Within PET-OMat-S (machine-learned potential), CrMnSe2 (P-3m1, no. 164) (remark: not the ground state) is found to have an E_form of -0.34 eV per atom. ZrCo6Si5Ge (P6mm, no. 183) was studied in WC, where its E_form equals -0.62 eV per atom. Within LDA, HfSiO4 (hafnium silicate) (I4_1/amd, no. 141) is found to have an E_form of -3.63 eV per atom. Experiment gives it a formation enthalpy of -2050 kJ/mol (powder, 298 K, drop solution calorimetry). Within PET-OMat-S+D3(BJ) (machine-learned potential), InAl2N3 (Cm) is found to have an E_form of -0.98 eV per atom. Ir4Pt2CoNiSi8 (Cm, no. 8) was studied in PBEsol, where its E_form equals -0.73 eV per atom. Na2PdH4 (I4/mmm, no. 139) was studied in r2SCAN, where its E_form equals -0.32 eV per atom. Within vdW-DF-C09, B1 potassium hydride is found to have an E_form of -0.39 eV per atom. Measurements on KH (Fm-3m) find a formation enthalpy of -13.6 kcal/mol (298 K). Si3Ge2Sn (Imm2) was studied in PBE (remark: doubtful: it includes the strain energy of another functional's geometry), where its E_form equals 0.10 eV per atom.